Benchmark for C5H9ClN6O2 (P21)

Volume
- calculated, r²SCAN+rVV10: 9.99 Å³/atom
- expt.: 10.44 Å³/atom (173 K, diffraction)